Relaxed structures from a DFT study of Ni on Al's site in LaAlO3 (R-3c)

They can include metastable forms and reference structures, such as a clean host or a free molecule. Learned potentials proposed many of the starting structures, and made any amorphous part.

A periodic cell (Al15La16NiO48, charge -1, atomic moments summing to 2 μB), relaxed in r2SCAN with forces of up to 0.17 eV/Å left:
80
Lattice="-5.3688 3.0997 8.7405 -5.3688 -3.0997 -8.7405 0 -6.1993 8.7405" pbc="T T T"
La -5.376 -3.097 -5.515
Al -2.684 -1.55 -4.37
O -5.211 -4.644 -3.281
O -6.787 -2.454 -3.276
O -4.096 -2.186 -3.265
Al -5.371 -3.098 -2.185
La -5.374 -6.237 -1.075
O -6.628 -4.033 -1.1
O -3.945 -3.729 -1.091
O -5.548 -1.555 -1.084
La -8.077 -1.535 -1.075
La -2.655 -1.532 -1.078
Al -2.686 -4.65 0.001
Al -5.37 0 0.001
Ni -0.001 0 0.001
O -5.153 -7.663 1.141
O -6.796 -5.57 1.083
O -4.103 -5.236 1.122
O -7.854 -3.116 1.107
La -5.371 -3.098 1.082
O -2.502 -3.093 1.075
O -9.43 -0.994 1.149
O -4.138 -0.932 1.109
O -6.796 -0.617 1.093
O -1.514 -0.627 1.156
Al -5.37 -6.17 2.206
Al -8.028 -1.564 2.207
Al -2.709 -1.566 2.206
O -6.643 -7.132 3.26
O -3.954 -6.805 3.317
La -8.078 -4.661 3.274
La -2.663 -4.663 3.274
O -5.576 -4.649 3.291
O -9.29 -2.485 3.309
O -3.936 -2.511 3.272
O -6.609 -2.161 3.284
O -1.249 -2.19 3.268
O -8.233 0.005 3.279
La -5.37 0.024 3.272
O -2.881 -0.025 3.321
Al -5.369 -3.099 4.372
Al -0.001 -3.101 4.371
Al -2.685 1.549 4.371
O -7.861 -6.174 5.419
O -1.453 -3.709 5.434
O -6.787 0.604 5.426
La -5.37 -6.232 5.471
O -2.511 -6.205 5.463
O -9.489 -4.011 5.473
O -4.129 -4.043 5.459
O -6.801 -3.694 5.469
O -5.165 -1.551 5.453
La -8.075 -1.543 5.467
La -2.668 -1.53 5.466
O -4.1 0.938 5.48
Al -8.031 -4.634 6.537
Al -2.709 -4.637 6.537
Al -5.368 -0.029 6.536
O -9.222 -5.577 7.588
O -3.946 -5.582 7.648
O -6.6 -5.269 7.632
O -1.309 -5.204 7.598
O -2.883 -3.084 7.636
O -6.638 -0.96 7.62
O -5.586 1.462 7.604
O -8.235 -3.105 7.666
La -5.369 -3.099 7.659
O -3.945 -0.63 7.66
Al -2.685 -1.549 8.741
La -8.081 -4.659 9.819
La -2.661 -4.671 9.816
O -5.189 -4.644 9.826
O -6.792 -2.469 9.83
O -4.109 -2.171 9.842
La -5.359 0.03 9.819
Al -5.369 -3.101 10.927
O -6.639 -4.017 12.008
O -3.953 -3.746 12.019
O -5.528 -1.556 12.024
La -5.372 -3.097 14.263

A periodic cell (Al15La16NiO48, charge +1), relaxed in r2SCAN:
80
Lattice="-5.3688 3.0997 8.7405 -5.3688 -3.0997 -8.7405 0 -6.1993 8.7405" pbc="T T T"
La -5.374 -3.093 -5.464
O -5.233 -4.639 -3.283
O -6.79 -2.435 -3.274
O -4.099 -2.189 -3.269
Al -5.376 -3.092 -2.185
La -5.371 -6.174 -1.091
O -6.652 -3.997 -1.096
O -3.961 -3.751 -1.093
La -8.051 -1.554 -1.089
O -5.52 -1.547 -1.082
La -2.705 -1.547 -1.09
Al -2.692 -4.643 0.004
O -5.191 -7.76 1.08
O -6.783 -5.549 1.092
O -4.11 -5.285 1.109
O -7.913 -3.081 1.093
La -5.376 -3.097 1.094
O -2.533 -3.075 1.079
O -9.522 -0.917 1.09
O -4.104 -0.895 1.106
O -6.804 -0.636 1.093
O -1.427 -0.579 1.09
Al -5.383 -6.158 2.212
Al -8.028 -1.554 2.212
Al -2.716 -1.568 2.209
O -6.646 -7.1 3.267
O -3.971 -6.844 3.276
La -8.069 -4.644 3.283
O -5.542 -4.642 3.294
La -2.684 -4.65 3.282
O -3.957 -2.472 3.279
O -9.323 -2.447 3.274
O -6.629 -2.184 3.278
O -1.273 -2.193 3.266
O -8.21 -0.001 3.279
La -5.371 0.017 3.281
O -2.834 -0.008 3.284
Al -2.692 -7.743 4.373
Al -5.377 -3.093 4.374
Al -0.007 -3.094 4.373
O -7.918 -6.179 5.464
La -5.38 -6.204 5.468
O -2.541 -6.186 5.468
O -9.479 -3.995 5.482
O -4.122 -4.002 5.466
O -6.795 -3.716 5.47
O -1.429 -3.74 5.472
La -8.067 -1.538 5.464
O -5.209 -1.543 5.454
La -2.683 -1.543 5.466
O -6.781 0.658 5.473
O -4.106 0.913 5.48
Al -8.036 -4.619 6.538
Al -2.725 -4.633 6.536
Al -5.369 -0.03 6.535
O -6.649 -5.292 7.643
O -6.642 -0.902 7.638
O -9.327 -5.607 7.659
O -3.948 -5.552 7.654
O -1.233 -5.268 7.656
O -8.217 -3.113 7.669
La -5.372 -3.092 7.652
O -2.838 -3.105 7.654
O -3.969 -0.638 7.656
O -5.563 1.576 7.669
Al -5.376 -6.193 8.744
Ni -0.009 -6.192 8.744
Al -2.692 -1.544 8.744
La -8.047 -4.64 9.84
O -5.233 -4.64 9.83
La -2.706 -4.632 9.835
O -6.789 -2.436 9.839
O -4.1 -2.189 9.843
La -5.38 -0.011 9.838
Al -5.376 -3.094 10.932
O -6.652 -3.998 12.017
O -3.963 -3.753 12.021
O -5.52 -1.548 12.031
Al -2.692 -4.643 13.114
La -5.376 -3.097 14.212

A periodic cell (Al15La16NiO48, charge -3), relaxed in r2SCAN with forces of up to 0.11 eV/Å left:
80
Lattice="-5.3688 3.0997 8.7405 -5.3688 -3.0997 -8.7405 0 -6.1993 8.7405" pbc="T T T"
La -5.37 -3.098 -5.681
Al -5.357 -6.188 -4.344
Al -8.05 -1.564 -4.343
Al -2.699 -1.547 -4.345
O -5.203 -4.646 -3.27
O -6.795 -2.461 -3.261
O -4.101 -2.174 -3.253
Al -5.369 -3.1 -2.178
O -6.602 -4.067 -1.09
O -3.925 -3.681 -1.079
O -5.596 -1.558 -1.078
La -5.363 -6.369 -1.029
La -8.192 -1.47 -1.035
La -2.547 -1.459 -1.03
La -5.37 -3.104 1.019
O -6.815 -5.572 1.09
O -4.096 -5.233 1.116
O -7.852 -3.123 1.102
O -2.49 -3.115 1.085
O -4.144 -0.931 1.099
O -6.782 -0.599 1.1
O -5.189 -7.632 1.194
O -9.386 -0.983 1.198
O -1.521 -0.672 1.211
Al -5.377 -6.159 2.216
Al -8.014 -1.562 2.215
Al -2.713 -1.579 2.215
O -3.945 -2.517 3.245
O -6.657 -7.111 3.303
O -3.948 -6.785 3.334
La -8.063 -4.661 3.259
La -2.665 -4.652 3.258
O -5.579 -4.639 3.266
O -9.274 -2.495 3.327
O -6.598 -2.157 3.263
O -1.263 -2.216 3.311
O -8.202 0.011 3.313
La -5.371 0.02 3.259
O -2.896 -0.033 3.342
Al -5.367 -3.099 4.351
O -4.123 -4.038 5.417
O -6.796 -3.694 5.43
O -5.163 -1.552 5.413
La -5.372 -6.257 5.494
O -7.898 -6.183 5.46
O -2.525 -6.191 5.467
O -9.462 -4.006 5.469
O -1.419 -3.747 5.473
La -8.103 -1.524 5.498
La -2.634 -1.526 5.498
O -6.775 0.635 5.457
O -4.104 0.912 5.482
Al -7.996 -4.597 6.531
Al -2.753 -4.628 6.531
Al -5.356 -0.073 6.531
O -4.018 -5.583 7.598
O -6.556 -5.23 7.597
O -2.93 -3.064 7.599
O -8.202 -3.037 7.614
O -6.625 -1.02 7.584
O -3.903 -0.682 7.613
La -5.368 -3.098 7.666
O -9.043 -5.41 7.763
O -1.534 -5.139 7.767
O -5.558 1.231 7.771
Al -5.38 -6.193 8.724
Al -2.682 -1.562 8.725
Al -8.043 -1.542 8.723
La -8.143 -4.68 9.83
La -2.615 -4.712 9.834
O -5.183 -4.646 9.823
O -6.797 -2.478 9.826
O -4.11 -2.166 9.834
La -5.349 0.089 9.829
Al -5.368 -3.1 10.88
O -6.645 -4.013 11.993
O -3.948 -3.751 12.004
O -5.52 -1.547 12.003
La -5.371 -3.098 14.049
Ni -5.356 -3.106 16.356

A periodic cell (Al15La16NiO48, charge -2, atomic moments summing to 1.2 μB), relaxed in r2SCAN:
80
Lattice="-5.3688 3.0997 8.7405 -5.3688 -3.0997 -8.7405 0 -6.1993 8.7405" pbc="T T T"
La -5.383 -3.099 -5.529
Al -2.687 -1.554 -4.371
O -6.683 -2.437 -3.388
O -5.191 -4.661 -3.264
O -3.999 -2.236 -3.18
Al -5.368 -3.103 -2.186
O -6.724 -3.974 -1.175
La -5.381 -6.267 -1.072
La -8.096 -1.523 -1.073
O -5.575 -1.546 -1.107
La -2.655 -1.523 -1.07
O -4.038 -3.76 -0.998
Al -2.687 -4.653 0
Al -5.371 -0.004 0
Ni -0.002 -0.004 0
O -6.703 -5.559 0.975
O -9.304 -0.984 1.02
O -4.033 -0.899 1
O -7.822 -3.151 1.144
La -5.365 -3.109 1.068
O -2.473 -3.102 1.08
O -5.102 -7.655 1.175
O -4.008 -5.263 1.215
O -6.682 -0.685 1.184
O -1.408 -0.68 1.266
Al -5.369 -6.168 2.209
Al -8.032 -1.571 2.205
Al -2.713 -1.568 2.205
O -6.744 -7.096 3.171
O -4.053 -2.463 3.17
O -9.408 -2.429 3.209
O -8.271 0.021 3.25
La -8.09 -4.671 3.266
La -2.661 -4.661 3.273
O -5.621 -4.637 3.272
La -5.378 0.017 3.268
O -2.922 -0.02 3.312
O -4.047 -6.814 3.43
O -6.723 -2.184 3.404
O -1.37 -2.234 3.384
Al -5.371 -3.103 4.37
Al -0.002 -3.104 4.37
Al -2.687 1.545 4.37
O -4.019 -4.023 5.336
O -6.695 0.607 5.31
O -7.82 -6.188 5.427
O -9.372 -3.974 5.355
La -5.363 -6.225 5.471
O -2.471 -6.228 5.489
O -1.335 -3.779 5.529
O -5.121 -1.569 5.468
La -8.082 -1.547 5.466
La -2.652 -1.538 5.472
O -6.688 -3.744 5.57
O -3.999 0.889 5.568
Al -8.029 -4.639 6.534
Al -2.711 -4.637 6.535
Al -5.373 -0.039 6.531
O -9.333 -5.528 7.473
O -6.734 -0.943 7.524
O -4.06 -5.523 7.554
O -2.92 -3.057 7.596
O -5.64 1.448 7.564
O -6.709 -5.309 7.739
O -1.437 -5.225 7.718
O -8.268 -3.106 7.66
La -5.376 -3.098 7.672
O -4.04 -0.647 7.766
Al -2.687 -1.554 8.74
O -6.704 -2.448 9.737
La -8.087 -4.685 9.809
O -5.167 -4.662 9.846
La -2.646 -4.686 9.811
La -5.362 0.06 9.811
O -4.018 -2.233 9.915
Al -5.374 -3.104 10.926
O -6.744 -3.972 11.919
O -5.551 -1.547 12.004
O -4.058 -3.771 12.127
La -5.359 -3.108 14.269

A periodic cell (Al15La16NiO48, atomic moments summing to 1 μB), relaxed in r2SCAN with forces of up to 0.19 eV/Å left:
80
Lattice="-5.3688 3.0997 8.7405 -5.3688 -3.0997 -8.7405 0 -6.1993 8.7405" pbc="T T T"
La -5.383 -3.086 -5.487
O -5.221 -4.647 -3.292
O -6.782 -2.452 -3.283
O -4.093 -2.192 -3.261
Al -5.37 -3.104 -2.188
La -5.374 -6.206 -1.069
O -6.648 -4.022 -1.111
O -3.962 -3.758 -1.09
La -8.066 -1.562 -1.094
O -5.539 -1.561 -1.083
La -2.668 -1.564 -1.1
Al -2.686 -4.654 -0.001
Al -5.371 -0.005 -0.001
Ni -0.003 -0.001 0.001
O -5.152 -7.648 1.14
O -6.786 -5.538 1.092
O -4.088 -5.227 1.142
O -7.897 -3.085 1.081
La -5.371 -3.101 1.087
O -2.485 -3.07 1.051
O -9.486 -0.933 1.079
O -4.095 -0.913 1.086
O -6.789 -0.636 1.104
O -1.42 -0.594 1.119
Al -5.368 -6.155 2.217
Al -8.037 -1.555 2.2
Al -2.701 -1.572 2.194
O -3.954 -2.496 3.248
O -6.653 -7.106 3.271
O -3.959 -6.804 3.333
La -8.073 -4.655 3.279
La -2.672 -4.659 3.274
O -5.572 -4.641 3.304
O -9.324 -2.462 3.265
O -6.638 -2.178 3.289
O -1.272 -2.205 3.27
O -8.251 0.005 3.256
La -5.365 0.009 3.27
O -2.841 -0.021 3.283
Al -5.371 -3.099 4.372
Al -8.055 1.545 4.369
Al -2.686 1.545 4.369
O -4.104 -4.03 5.449
O -5.17 -1.558 5.441
O -6.781 0.596 5.404
O -7.903 -6.188 5.456
La -5.379 -6.218 5.465
O -2.494 -6.212 5.482
O -9.47 -4.003 5.471
O -6.787 -3.711 5.491
O -1.42 -3.741 5.474
La -2.676 -1.552 5.46
La -8.068 -1.549 5.465
O -4.091 0.899 5.467
Al -2.706 -4.652 6.538
Al -8.04 -4.637 6.545
Al -5.376 -0.045 6.528
O -9.321 -5.612 7.622
O -3.952 -5.574 7.634
O -6.653 -0.984 7.596
O -3.955 -0.672 7.645
O -5.589 1.446 7.605
O -6.646 -5.296 7.652
O -1.258 -5.27 7.662
O -8.255 -3.139 7.689
La -5.37 -3.108 7.65
O -2.842 -3.124 7.658
Al -2.687 -1.554 8.74
La -8.065 -4.646 9.838
O -5.2 -4.647 9.82
La -2.679 -4.648 9.835
O -6.78 -2.452 9.828
O -4.093 -2.19 9.848
La -5.364 -0.005 9.806
Al -5.372 -3.105 10.926
O -6.649 -4.016 12
O -3.961 -3.758 12.023
O -5.525 -1.563 12.03
Al -5.37 -0.006 13.11
La -5.364 -3.118 14.23

A periodic cell (Al15La16NiO48, atomic moments summing to 2.9 μB), relaxed in r2SCAN:
80
Lattice="-5.3688 3.0997 8.7405 -5.3688 -3.0997 -8.7405 0 -6.1993 8.7405" pbc="T T T"
La -5.373 -3.096 -5.483
Al -2.685 -1.55 -4.369
O -5.213 -4.64 -3.289
O -6.777 -2.443 -3.28
O -4.088 -2.186 -3.254
Al -5.369 -3.1 -2.185
La -5.369 -6.195 -1.086
O -6.646 -4.018 -1.112
O -3.96 -3.751 -1.087
La -8.052 -1.552 -1.088
O -5.534 -1.56 -1.079
La -2.687 -1.549 -1.089
Al -2.685 -4.65 0.001
Al -5.37 0 0.001
Ni -0.001 0 0.001
O -5.141 -7.693 1.119
O -6.779 -5.563 1.076
O -4.09 -5.249 1.133
O -7.87 -3.102 1.095
La -5.369 -3.101 1.093
O -2.503 -3.079 1.063
O -9.456 -0.965 1.113
O -4.111 -0.909 1.099
O -6.787 -0.628 1.103
O -1.464 -0.596 1.16
Al -5.369 -6.176 2.202
Al -8.035 -1.56 2.201
Al -2.703 -1.562 2.201
O -6.649 -7.134 3.246
O -3.962 -6.818 3.316
La -8.065 -4.654 3.278
O -5.57 -4.655 3.295
La -2.673 -4.654 3.281
O -9.311 -2.477 3.281
O -3.953 -2.498 3.255
O -6.629 -2.175 3.29
O -1.264 -2.197 3.273
O -8.236 0.001 3.274
La -5.369 0.012 3.28
O -2.872 -0.027 3.321
Al -5.369 -3.1 4.371
Al -0.001 -3.1 4.371
Al -2.685 1.55 4.371
O -7.868 -6.173 5.421
O -5.17 -1.545 5.447
O -6.777 0.618 5.426
La -5.372 -6.211 5.462
O -2.503 -6.201 5.468
O -9.475 -4.003 5.47
O -4.11 -4.025 5.452
O -6.787 -3.702 5.487
O -1.428 -3.723 5.462
La -8.067 -1.546 5.462
La -2.676 -1.546 5.464
O -4.09 0.934 5.497
Al -8.036 -4.638 6.542
Al -2.705 -4.64 6.541
Al -5.37 -0.024 6.54
O -9.275 -5.603 7.583
O -3.952 -5.572 7.639
O -6.628 -5.291 7.643
O -1.283 -5.234 7.63
La -5.369 -3.1 7.649
O -2.868 -3.098 7.648
O -6.649 -0.952 7.61
O -5.598 1.493 7.624
O -8.235 -3.121 7.679
O -3.961 -0.637 7.667
Al -2.685 -1.55 8.741
La -8.051 -4.65 9.831
O -5.205 -4.64 9.822
La -2.688 -4.648 9.83
O -6.778 -2.449 9.829
La -5.369 -0.004 9.828
O -4.093 -2.182 9.854
Al -5.37 -3.1 10.928
O -6.652 -4.013 11.996
O -3.962 -3.757 12.022
O -5.526 -1.56 12.031
La -5.366 -3.104 14.226

A periodic cell (Al15La16NiO48, net moment 1 μB), relaxed in HSE06 with forces of up to 0.11 eV/Å left:
80
Lattice="-5.3688 3.0997 8.7405 -5.3688 -3.0997 -8.7405 0 -6.1993 8.7405" pbc="T T T"
La -5.381 -3.086 -5.488
Al -2.687 -1.554 -4.371
O -5.191 -4.64 -3.297
O -6.792 -2.47 -3.283
O -4.103 -2.164 -3.254
Al -5.37 -3.103 -2.187
La -5.371 -6.202 -1.068
O -6.637 -4.044 -1.113
O -3.951 -3.733 -1.087
La -8.068 -1.567 -1.093
O -5.57 -1.564 -1.078
La -2.675 -1.56 -1.095
Al -2.687 -4.654 -0.001
Al -5.371 -0.004 0
O -2.462 -3.067 1.046
O -5.121 -7.651 1.128
O -6.795 -5.555 1.091
O -7.873 -3.08 1.076
La -5.375 -3.095 1.093
O -9.507 -0.95 1.068
O -4.105 -0.929 1.086
O -6.799 -0.608 1.109
O -1.418 -0.562 1.114
O -4.095 -5.198 1.15
Al -5.366 -6.167 2.209
Al -8.044 -1.551 2.194
Al -2.693 -1.567 2.188
O -3.943 -2.516 3.242
O -6.641 -7.134 3.267
O -3.946 -6.782 3.334
La -8.068 -4.658 3.278
O -5.597 -4.653 3.303
La -2.671 -4.653 3.281
O -9.315 -2.492 3.255
O -6.632 -2.159 3.288
O -1.26 -2.181 3.271
O -8.279 0.002 3.26
La -5.364 0.007 3.276
O -2.868 -0.023 3.285
Al -5.371 -3.106 4.368
Al -0.002 -3.103 4.37
Al -2.687 1.546 4.369
O -5.145 -1.558 5.434
O -6.796 0.575 5.405
O -7.873 -6.185 5.454
La -5.377 -6.215 5.462
O -2.463 -6.21 5.48
O -9.482 -4.027 5.467
O -4.111 -4.049 5.452
O -6.799 -3.692 5.498
O -1.427 -3.716 5.484
La -8.071 -1.554 5.461
La -2.672 -1.55 5.461
O -4.101 0.927 5.473
Al -2.697 -4.657 6.546
Al -5.376 -0.044 6.528
Al -8.049 -4.641 6.552
O -9.325 -5.646 7.624
O -3.943 -5.599 7.63
La -5.369 -3.109 7.65
O -6.647 -1.009 7.589
O -3.946 -0.652 7.648
O -5.621 1.44 7.608
O -6.636 -5.279 7.652
O -1.235 -5.26 7.672
O -8.281 -3.141 7.693
O -2.869 -3.128 7.664
Al -2.687 -1.554 8.74
Ni -5.371 3.094 8.739
La -8.066 -4.648 9.835
O -5.172 -4.642 9.818
La -2.675 -4.64 9.834
O -6.792 -2.473 9.829
La -5.371 -0.005 9.805
O -4.105 -2.162 9.854
Al -5.372 -3.103 10.926
O -6.639 -4.043 11.993
O -3.95 -3.736 12.023
O -5.55 -1.566 12.036
La -5.36 -3.121 14.227

A periodic cell (Al15La16NiO48, charge -1, net moment 2 μB), relaxed in HSE06:
80
Lattice="-5.3688 3.0997 8.7405 -5.3688 -3.0997 -8.7405 0 -6.1993 8.7405" pbc="T T T"
La -5.37 -3.099 -5.521
Al -2.686 -1.55 -4.369
O -5.185 -4.639 -3.288
O -6.797 -2.473 -3.276
O -4.109 -2.159 -3.26
Al -5.37 -3.1 -2.185
La -5.374 -6.226 -1.075
O -6.618 -4.056 -1.104
O -3.934 -3.708 -1.089
O -5.578 -1.56 -1.081
La -8.076 -1.535 -1.073
La -2.66 -1.536 -1.073
Al -2.685 -4.65 0.001
Al -5.37 -0.001 0.001
Ni -0.001 0 0.001
O -5.122 -7.657 1.133
O -6.807 -5.592 1.081
O -4.11 -5.209 1.129
O -7.828 -3.114 1.102
La -5.371 -3.099 1.084
O -2.477 -3.091 1.071
O -9.442 -1.019 1.145
O -4.154 -0.949 1.113
O -6.806 -0.59 1.096
O -1.527 -0.596 1.16
Al -5.369 -6.176 2.202
Al -8.034 -1.562 2.203
Al -2.705 -1.561 2.201
O -6.632 -7.163 3.255
O -3.938 -6.783 3.317
La -8.072 -4.663 3.275
O -5.599 -4.655 3.292
La -2.66 -4.659 3.277
O -9.278 -2.515 3.304
O -3.925 -2.531 3.268
O -1.236 -2.167 3.268
O -6.6 -2.139 3.282
O -8.259 0.005 3.28
La -5.372 0.022 3.276
O -2.909 -0.029 3.33
Al -5.37 -3.1 4.371
Al -0.001 -3.1 4.371
Al -2.686 1.549 4.371
O -7.83 -6.172 5.413
O -1.461 -3.684 5.438
O -6.8 0.584 5.424
La -5.364 -6.224 5.467
O -2.477 -6.203 5.461
O -4.138 -4.058 5.46
O -9.505 -4.033 5.475
O -6.813 -3.669 5.476
La -8.079 -1.543 5.465
O -5.139 -1.545 5.45
La -2.665 -1.534 5.467
O -4.108 0.963 5.488
Al -8.034 -4.639 6.541
Al -2.705 -4.637 6.54
Al -5.371 -0.024 6.54
O -9.213 -5.604 7.581
O -3.934 -5.608 7.646
O -6.586 -5.251 7.63
O -1.296 -5.181 7.596
O -2.912 -3.085 7.639
O -6.63 -0.989 7.613
O -5.617 1.458 7.608
O -8.265 -3.11 7.671
La -5.371 -3.099 7.661
O -3.932 -0.608 7.66
Al -2.685 -1.55 8.742
La -8.082 -4.662 9.814
La -2.663 -4.667 9.815
O -5.163 -4.642 9.825
O -6.807 -2.493 9.833
O -4.12 -2.145 9.848
La -5.365 0.026 9.817
Al -5.37 -3.1 10.927
O -6.63 -4.043 12.002
O -3.943 -3.727 12.018
O -5.555 -1.562 12.031
La -5.368 -3.101 14.261

A periodic cell (Al15La16NiO48, charge -2, net moment 1 μB), relaxed in HSE06:
80
Lattice="-5.3688 3.0997 8.7405 -5.3688 -3.0997 -8.7405 0 -6.1993 8.7405" pbc="T T T"
La -5.388 -3.104 -5.509
Al -2.687 -1.554 -4.371
O -6.696 -2.456 -3.385
O -5.164 -4.66 -3.265
O -4.011 -2.215 -3.181
Al -5.368 -3.103 -2.186
O -6.712 -3.997 -1.176
La -5.386 -6.247 -1.081
La -8.087 -1.53 -1.079
O -5.595 -1.546 -1.106
La -2.676 -1.531 -1.076
O -4.027 -3.74 -0.997
Al -2.687 -4.654 -0.001
Al -5.371 -0.004 -0.001
Ni -0.002 -0.004 -0.001
O -6.713 -5.581 0.975
O -9.32 -0.992 1.019
O -4.04 -0.917 0.998
O -7.804 -3.146 1.138
La -5.36 -3.11 1.075
O -2.457 -3.108 1.089
O -5.093 -7.679 1.161
O -4.022 -5.264 1.203
O -6.692 -0.664 1.185
O -1.413 -0.665 1.259
Al -5.371 -6.181 2.201
Al -8.034 -1.568 2.202
Al -2.709 -1.566 2.203
O -6.73 -7.116 3.173
O -4.043 -2.476 3.175
O -9.398 -2.448 3.207
La -8.089 -4.667 3.268
La -2.675 -4.659 3.274
O -5.631 -4.641 3.268
O -8.288 0.017 3.255
La -5.385 0.015 3.274
O -2.938 -0.016 3.308
O -4.036 -6.809 3.415
O -6.713 -2.172 3.4
O -1.359 -2.213 3.386
Al -5.371 -3.104 4.37
Al -0.002 -3.104 4.37
Al -2.687 1.546 4.37
O -4.029 -4.035 5.339
O -6.706 0.602 5.324
O -7.804 -6.191 5.432
O -9.383 -3.995 5.353
La -5.357 -6.223 5.465
O -2.455 -6.225 5.485
O -1.344 -3.759 5.533
O -5.11 -1.566 5.472
La -8.067 -1.549 5.466
La -2.653 -1.541 5.471
O -6.699 -3.732 5.565
O -4.012 0.909 5.566
Al -8.033 -4.641 6.536
Al -2.708 -4.639 6.538
Al -5.371 -0.027 6.539
O -9.329 -5.543 7.48
O -6.721 -0.943 7.537
O -4.05 -5.543 7.554
O -2.938 -3.062 7.602
O -5.648 1.472 7.579
O -6.702 -5.291 7.741
O -1.422 -5.216 7.72
O -8.285 -3.1 7.651
La -5.383 -3.097 7.665
O -4.029 -0.627 7.765
Al -2.687 -1.554 8.74
O -6.715 -2.468 9.737
La -8.066 -4.677 9.815
O -5.147 -4.661 9.845
La -2.654 -4.678 9.818
La -5.355 0.039 9.82
O -4.03 -2.211 9.915
Al -5.374 -3.104 10.925
O -6.731 -3.992 11.92
O -5.578 -1.548 12.004
O -4.046 -3.751 12.124
La -5.354 -3.104 14.248

A periodic cell (Al15La16NiO48, charge -3), relaxed in HSE06:
80
Lattice="-5.3688 3.0997 8.7405 -5.3688 -3.0997 -8.7405 0 -6.1993 8.7405" pbc="T T T"
La -5.37 -3.101 -5.689
Al -5.356 -6.188 -4.345
Al -8.05 -1.566 -4.344
Al -2.7 -1.546 -4.345
O -5.174 -4.642 -3.275
O -6.805 -2.482 -3.262
O -4.111 -2.148 -3.248
Al -5.368 -3.1 -2.18
O -6.582 -4.1 -1.094
O -3.91 -3.652 -1.079
O -5.633 -1.564 -1.074
La -5.371 -6.374 -1.029
La -8.189 -1.469 -1.036
La -2.544 -1.46 -1.03
La -5.368 -3.1 1.021
O -6.829 -5.59 1.092
O -4.107 -5.203 1.122
O -7.82 -3.123 1.099
O -2.463 -3.114 1.083
O -4.158 -0.952 1.1
O -6.791 -0.572 1.105
O -5.163 -7.624 1.194
O -9.392 -1.006 1.201
O -1.538 -0.65 1.218
Al -5.375 -6.16 2.215
Al -8.016 -1.563 2.214
Al -2.714 -1.577 2.214
O -3.933 -2.542 3.244
O -6.647 -7.143 3.295
O -3.935 -6.764 3.336
La -8.066 -4.664 3.26
La -2.665 -4.651 3.257
O -5.607 -4.645 3.275
O -9.261 -2.523 3.326
O -1.248 -2.194 3.309
O -6.589 -2.139 3.265
O -8.234 0.01 3.313
La -5.377 0.017 3.261
O -2.926 -0.035 3.347
Al -5.368 -3.099 4.355
O -4.136 -4.059 5.42
O -6.809 -3.666 5.439
O -5.132 -1.549 5.414
La -5.369 -6.256 5.496
O -7.868 -6.181 5.452
O -2.5 -6.185 5.459
O -9.472 -4.025 5.468
O -1.429 -3.72 5.474
La -8.102 -1.522 5.496
La -2.634 -1.523 5.498
O -6.787 0.616 5.453
O -4.114 0.932 5.482
Al -7.998 -4.602 6.537
Al -2.75 -4.628 6.535
Al -5.357 -0.068 6.535
O -4.003 -5.618 7.596
O -6.535 -5.211 7.595
O -2.962 -3.058 7.599
O -8.243 -3.039 7.621
O -6.62 -1.051 7.576
O -3.887 -0.652 7.617
La -5.368 -3.101 7.669
O -9.02 -5.441 7.769
O -1.527 -5.111 7.774
O -5.587 1.226 7.778
Al -5.379 -6.195 8.724
Al -2.681 -1.56 8.725
Al -8.045 -1.541 8.724
La -8.146 -4.682 9.829
La -2.61 -4.712 9.833
O -5.146 -4.642 9.82
O -6.812 -2.506 9.824
O -4.126 -2.133 9.838
La -5.347 0.094 9.831
Al -5.368 -3.1 10.878
O -6.631 -4.038 11.991
O -3.937 -3.729 12.003
O -5.551 -1.551 12.006
La -5.371 -3.099 14.048
Ni -5.359 -3.105 16.314

A periodic cell (Al15La16NiO48, charge -1, net moment 2 μB), relaxed in DD-RSH-CAM:
80
Lattice="-5.3688 3.0997 8.7405 -5.3688 -3.0997 -8.7405 0 -6.1993 8.7405" pbc="T T T"
La -5.37 -3.098 -5.512
Al -2.685 -1.55 -4.369
O -5.189 -4.638 -3.287
O -6.795 -2.471 -3.276
O -4.108 -2.163 -3.26
Al -5.369 -3.099 -2.185
La -5.373 -6.221 -1.077
O -6.622 -4.049 -1.106
O -3.937 -3.713 -1.091
O -5.569 -1.56 -1.082
La -8.071 -1.535 -1.075
La -2.662 -1.54 -1.076
Al -2.686 -4.65 0.001
Al -5.37 0 0.001
Ni -0.001 0 0.001
O -5.125 -7.652 1.139
O -6.805 -5.588 1.081
O -4.106 -5.214 1.128
O -7.833 -3.117 1.103
La -5.37 -3.102 1.085
O -2.482 -3.09 1.07
O -4.153 -0.945 1.111
O -6.803 -0.597 1.095
O -9.437 -1.019 1.151
O -1.53 -0.601 1.165
Al -5.366 -6.178 2.201
Al -8.038 -1.563 2.201
Al -2.704 -1.558 2.2
O -6.635 -7.159 3.256
O -3.94 -6.787 3.32
La -8.07 -4.662 3.276
O -5.592 -4.655 3.292
La -2.664 -4.655 3.277
O -9.281 -2.512 3.307
O -3.93 -2.523 3.268
O -1.237 -2.172 3.269
O -6.604 -2.147 3.282
O -8.255 0.004 3.282
La -5.373 0.023 3.276
O -2.905 -0.028 3.331
Al -5.369 -3.1 4.371
Al -0.001 -3.1 4.371
Al -2.685 1.55 4.371
O -7.834 -6.172 5.411
O -1.458 -3.688 5.435
O -6.799 0.587 5.422
La -5.366 -6.222 5.466
O -2.485 -6.204 5.461
O -4.135 -4.054 5.461
O -9.502 -4.029 5.473
O -6.809 -3.677 5.474
La -8.076 -1.545 5.466
O -5.148 -1.545 5.45
La -2.67 -1.538 5.466
O -4.104 0.959 5.486
Al -8.035 -4.642 6.542
Al -2.701 -4.636 6.541
Al -5.373 -0.021 6.542
O -9.209 -5.598 7.577
O -3.937 -5.604 7.647
O -6.586 -5.255 7.631
O -1.302 -5.18 7.592
O -2.907 -3.083 7.64
O -6.633 -0.986 7.615
O -5.614 1.453 7.604
O -8.257 -3.11 7.673
La -5.369 -3.098 7.656
O -3.934 -0.612 7.662
Al -2.685 -1.55 8.741
La -8.077 -4.661 9.818
La -2.668 -4.664 9.817
O -5.17 -4.64 9.824
O -6.802 -2.486 9.833
O -4.118 -2.151 9.848
La -5.366 0.022 9.819
Al -5.37 -3.1 10.927
O -6.631 -4.037 12.002
O -3.945 -3.729 12.018
O -5.55 -1.561 12.029
La -5.37 -3.101 14.255
